| formula | space group | system | experiment | theory | remark | result |
|---|---|---|---|---|---|---|
| Ga2Cd3Pt3 | Pmm2, #25 | external pressure of 16 GPa | - | DFT-r2SCAN | - | density of states N(E) averaged over approximately EF ± 0.2 eV 0.304 states/eV per atom |
| Ga2NP | P-6m2, #187 | using the Al2NP cell parameters | - | DFT-PBE | doubtful | density of states N(E) averaged over approximately EF ± 0.2 eV 0.066 states/eV per atom |
| NiPtCoFe | Pmmm, #47 | [010] axis strained uniaxially by +2% | - | DFT-PBEsol | - | density of states N(E) averaged over approximately EF ± 0.2 eV 0.714 states/eV per atom; average Fermi velocity 3.468 10⁵ m/s; spin polarisation of the electronic states near the Fermi level -42.38 %; largest single-site spin moment (m_max) 2.852 Bohr magnetons; energy relative to the unstrained structure 2.650 meV atom⁻¹; uniaxial stress (tension positive) 3.692 GPa |
| ReZrS3Te | P3m1, #156 | - | - | LAK | - | density of states N(E) averaged over approximately EF ± 0.2 eV 0.753 states/eV per atom |
| rock-salt ZnTe | Fm-3m | - | ZnTe (F-43m): shear modulus = 23.4 GPa, Young's modulus = 61.3 GPa (bulk sample, nanoindentation), Poisson's ratio = 0.3 | DFT-PBE | - | density of states N(E) averaged over approximately EF ± 0.2 eV 0.512 states/eV per atom; average Fermi velocity 6.206 10⁵ m/s; G_VRH 20.04 GPa; isotropic Young's modulus in the Voigt–Reuss–Hill (VRH) scheme 53.52 GPa; energy difference ΔE with respect to the zincblende phase 295.2 meV atom⁻¹; Hill-averaged Poisson ratio 0.335 |
| PdNiSi | F-43m | - | - | DFT (LDA) | - | density of states N(E) averaged over approximately EF ± 0.2 eV 0.561 states/eV per atom; average Fermi velocity 7.154 10⁵ m/s |
| MoCrN2 | P63/mmc, #194 | - | - | optB88-vdW | - | density of states N(E) averaged over approximately EF ± 0.2 eV 0.660 states/eV per atom |
| WNbS4 | - | 2D form, uniaxial strain εyy = +2%, y in-plane and ⊥ shortest lattice vector | - | GFN1-xTB (tight binding) | - | density of states N(E) averaged over approximately EF ± 0.2 eV 0.818 states/eV per atom; energy relative to the unstrained structure 2.964 meV atom⁻¹; 2D uniaxial stress σ (positive in tension) 1.371 N/m |
| VS2 | - | 2D form, using the WS2 cell parameters | - | DFT-PBEsol | - | density of states N(E) averaged over approximately EF ± 0.2 eV 0.531 states/eV per atom; spin polarisation of the electronic states near the Fermi level -14.89 %; largest single-site spin moment (m_max) 0.706 Bohr magnetons |
| Ir6ReV | P-6m2, #187 | -1.5% (10-10) biaxial strain | - | DFT-PBE | - | density of states N(E) averaged over approximately EF ± 0.2 eV 0.651 states/eV per atom; energy relative to the unstrained structure 14.87 meV atom⁻¹; mean in-plane stress σ∥ (positive = tensile) -11.42 GPa |
| VZrN2 | P-3m1, #164 | -3% (0001) biaxial strain | - | DFT-PBE | - | density of states N(E) averaged over approximately EF ± 0.2 eV 0.605 states/eV per atom; average Fermi velocity 3.564 10⁵ m/s |
| VLaSe2Te2 | P-6m2, #187 | - | - | DFT (LDA) | - | density of states N(E) averaged over approximately EF ± 0.2 eV 0.590 states/eV per atom; spin polarisation of the electronic states near the Fermi level 75.42 %; largest single-site spin moment (m_max) 2.268 Bohr magnetons |
| Al4Co2MoW | Pmm2, #25 | +1% (001) biaxial strain | - | DFT-PBE | not the ground state | density of states N(E) averaged over approximately EF ± 0.2 eV 0.828 states/eV per atom; spin polarisation of the electronic states near the Fermi level 4.51 %; largest single-site spin moment (m_max) 1.052 Bohr magnetons; energy relative to the unstrained structure 2.219 meV atom⁻¹; mean in-plane stress σ∥ (positive = tensile) 2.421 GPa |
| CuCo | P3m1, #156 | - | - | DFT-PBEsol | - | density of states N(E) averaged over approximately EF ± 0.2 eV 0.599 states/eV per atom; average Fermi velocity 4.286 10⁵ m/s; spin polarisation of the electronic states near the Fermi level -44.84 %; largest single-site spin moment (m_max) 1.563 Bohr magnetons; unscreened plasma energy averaged over polarisation directions 6.327 eV; ħω_p,ab 6.730 eV |
| NiCu2AuSn2 | I4mm | - | - | DFT-PBEsol | - | density of states N(E) averaged over approximately EF ± 0.2 eV 0.341 states/eV per atom |
| Ga2AlSb3 | C2/m | +2% biaxial strain in the (001) plane, other dimensions held | - | r2SCAN+D4 | - | density of states N(E) averaged over approximately EF ± 0.2 eV 0.338 states/eV per atom |